At the r2SCAN+rVV10 level, GeBiSbTe4 (space group R3m) shows a lattice parameter a of 4.296 Å, a unit-cell edge length c of 41.89 Å, a density of 6.798 g/cm³, a ⟨d_NN⟩ of 3.006 Å and a mean layer spacing of 13.96 Å.

At the DFT-PBE level, GeSi7 (space group Amm2) shows a lattice parameter a of 3.897 Å, a lattice constant b of 7.791 Å and a unit-cell edge length c of 11.01 Å.

According to DFT-PBE, Hf4CN3 (space group C2/m) has a lattice parameter a of 10.71 Å, a lattice constant b of 3.228 Å, a unit-cell edge length c of 5.590 Å, a density of 13.41 g/cm³, a ⟨d_NN⟩ of 2.268 Å and a lattice parameter β (conventional cell) of 99.97 deg.

At the DFT-PBEsol level, Ta substituting for Nb in NbSiC2 (space group P63mc) (1 in 8) shows a lattice parameter a of 3.186 Å, a unit-cell edge length c of 11.04 Å, a ⟨d_NN⟩ (dopant site, 4-fold coordination) of 2.067 Å and a volume change per atom of 0.072 %.

At the DFT-PBEsol level, NaBeSb (space group P63/mmc) (-1.6% biaxial strain in the (0001) plane) shows a lattice parameter a of 4.074 Å and a unit-cell edge length c of 9.225 Å. Experiment gives unstrained NaBeSb (Ni2In type, P63/mmc) a = 4.144, c = 9.32 Å (X-ray diffraction).

According to DFT-PBEsol, AgHf2Sb3 (space group P-4m2) has a lattice parameter a of 3.953 Å and a unit-cell edge length c of 8.475 Å.

At the DFT-PBE level, Si substituting for B in BN (space group I-4m2) (under -2% of biaxial strain in the (001) plane, 6.25% Si) shows a lattice parameter a of 2.511 Å, a unit-cell edge length c of 3.738 Å, a ⟨d_NN⟩ (dopant site, 4-fold coordination) of 1.698 Å and a volume change per atom of 2.315 %.

According to DFT-PBEsol, BaSrTe2O6 (space group Pm) (remark: doubtful) has a lattice parameter a of 4.385 Å.

According to DFT-PBEsol, ZrTiO4 (space group P21/m) has a lattice parameter a of 6.176 Å, a lattice constant b of 3.623 Å, a unit-cell edge length c of 6.686 Å, a density of 4.954 g/cm³, a ⟨d_NN⟩ of 1.905 Å and a lattice parameter β (conventional cell) of 114.5 deg. Experimentally, ZrTiO4 (orthorhombic, Pbcn) has a density of 5.15 g/cm³ (theoretical density from unit cell).

According to rev-vdW-DF2, I on the Te site (site 3 of 3) in W2SeTe3 (space group P3m1) (1 in every 12 substituted) has a lattice parameter a of 3.469 Å, a unit-cell edge length c of 13.86 Å, a ⟨d_NN⟩ (dopant site, 3-fold coordination) of 2.767 Å and a volume change per atom of -0.344 %.

According to DFT-PBE, SnSi5Ge6 (space group P-4m2) has a lattice parameter a of 4.025 Å and a unit-cell edge length c of 17.10 Å.

At the DFT (r2SCAN) level, NiAgCu2 (space group I-4m2) shows a lattice parameter a of 3.709 Å, a unit-cell edge length c of 7.346 Å, a density of 9.649 g/cm³, a ⟨d_NN⟩ of 2.610 Å and a shortest interatomic contact of 2.610 Å.

At the DFT (r2SCAN) level, H4NF-I shows a lattice parameter a of 4.413 Å and a unit-cell edge length c of 7.130 Å. Measurements on it find a = 4.436, c = 7.158 Å (diffraction).

According to DFT-PBE, Lu2YN3 (space group Immm) has a lattice parameter a of 3.401 Å, a lattice constant b of 4.813 Å, a unit-cell edge length c of 10.21 Å, a density of 9.559 g/cm³, a ⟨d_NN⟩ of 2.386 Å and a shortest interatomic contact of 2.377 Å.

According to DFT (r2SCAN), Ca on the Sr site in Sr2TiFeO6 (space group Fm-3m) (1 in every 8 substituted) has a lattice parameter a of 7.727 Å, a ⟨d_NN⟩ (dopant site, 12-fold coordination) of 2.709 Å and a volume change per atom of -0.592 %.

At the DFT-PBE level, In2ScAlN4 (space group Cm) shows a lattice parameter a of 12.55 Å, a lattice constant b of 3.436 Å, a unit-cell edge length c of 6.013 Å, a density of 5.215 g/cm³, a ⟨d_NN⟩ of 2.020 Å and a lattice parameter β (conventional cell) of 118.5 deg.